Computed values

At the GGA-PBEsol level, Ruddlesden-Popper TiSr2O4 (-0.5% uniaxial strain parallel to [001]) shows a cell length a of 3.881 Å, a length of lattice vector c of 12.46 Å, a ρ of 5.081 g/cm3, a mean distance to the closest neighbouring atom of 2.095 Å, a minimum distance from Ti to its nearest neighbors of 1.941 Å and a maximum distance from Ti to its first-shell neighbors of 1.977 Å. Experiment gives unstrained TiSr2O4 (I4/mmm) a density of 4.7 g/cm³. Experiment gives unstrained TiSr2O4 (K2MgF4 type, I4/mmm) a = 3.884, c = 12.6 Å.
According to r²SCAN, TaMo2C2N (space group P-3m1, trigonal) has a density of states within about 0.2 eV of the Fermi energy of 0.457 states/eV per atom, a G_VRH of 148.9 GPa, a Hill-averaged Young's modulus of 389.1 GPa, a single-crystal elastic constant C11 of 576.6 GPa, a single-crystal elastic constant C12 of 202.5 GPa and a single-crystal elastic constant C13 of 239.2 GPa.
At the MEAM (force field) level, AlN (biaxially strained by +1.5% in the (0001) plane) shows a V/N of 10.6 Å^3/atom. In experiments on unstrained AlN (P63mc), the volume is 10.43 Å³/atom (diffraction).
At the GGA-PBEsol level, ordered Cs0.25Rb0.75F (space group Pm-3m, cubic) shows an average electron effective mass of 0.45 m₀.